DFT results

HSE06 run on monoclinic V3ScO9 in C2/c, No. 15 finished: calculated band gap = 4.11 eV
HSE06 run on Y4Al2O in I4/mmm finished: calculated band gap = 0.00 eV
r2SCAN run on baddeleyite (ZrO2) finished: calculated band gap = 4.16 eV [experiment: band gap 5.5 eV]
HSE06 run on rhombohedral CuSmO2 in R-3m, No. 166 (remark: 4f levels left out) finished: calculated band gap = 3.80 eV
HSE06 run on monoclinic Zn3Te2S in Cc, No. 9 finished: calculated band gap = 2.34 eV
HSE06 run on tetragonal ZnNdAsO in P4/nmm, No. 129 (remark: 4f levels left out) finished: calculated band gap = 1.60 eV [experiment: band gap 1.9 eV (optical)]
DD-r2SCANH with spin-orbit coupling run on Ag2MgSiSe4 in I-4 finished: calculated band gap = 2.60 eV
r2SCAN+rVV10 run on crystalline pyrazine (C4H4N2) finished: calculated band gap = 2.62 eV
HSE06 run on orthorhombic Al2SiTe in Pna21, No. 33 finished: calculated band gap = 1.63 eV
HSE06 run on rhombohedral Ca3GeN3 in R-3, No. 148 finished: calculated band gap = 1.26 eV
HSE06 run on monoclinic Na2GeS3 in P21/c, No. 14 finished: calculated band gap = 3.68 eV
HSE06 run on tetragonal ZnSr2N2 in I4/mmm, No. 139 finished: calculated band gap = 1.66 eV
r2SCAN+rVV10 run on tetragonal MgAs2 in I4122, No. 98 finished: calculated band gap = 1.14 eV
HSE06 run on monoclinic WNa3KO5 in C2/m, No. 12 finished: calculated band gap = 5.36 eV
r2SCAN run on orthorhombic Ga3Ni2Eu in Cmcm, No. 63 finished: calculated band gap = 0.00 eV
HSE06 run on Rb2VO3 in Cmcm finished: calculated band gap = 3.45 eV
G0W0 with spin-orbit coupling run on cubic Zr2Bi2O7 in Fd-3m, No. 227 finished: calculated band gap = 3.66 eV [experiment: Zr2Bi2O7 (defect fluorite, Fm-3m): band gap 2.27 eV (powder, UV-Vis-NIR diffuse reflectance)]
evGW0 run on HgZn2Te2Se in Cmc21 finished: calculated band gap = 1.67 eV
r2SCAN run on Li3TlCl6 in C2/m finished: calculated band gap = 2.55 eV
HSE06 run on trigonal CdLi2O2 in P-3m1, No. 164 finished: calculated band gap = 3.61 eV
HSE06 run on orthorhombic YBO3 in Cmcm, No. 63 finished: calculated band gap = 7.08 eV
r2SCAN run on Lu6WO12 in R-3 finished: calculated band gap = 3.05 eV
HSEsol run on rhombohedral BiAsTeSe2 in R3m, No. 160 finished: calculated band gap = 0.78 eV
HSE06 run on LiSi3P3 in Pbam finished: calculated band gap = 2.21 eV